Simulation summary

## tetragonal thallium monoselenide
HSE06 results
calculated lowest direct bandgap: 1.28 eV
lab value: smallest direct gap = 1.05 eV (along c, polarised optical measurement)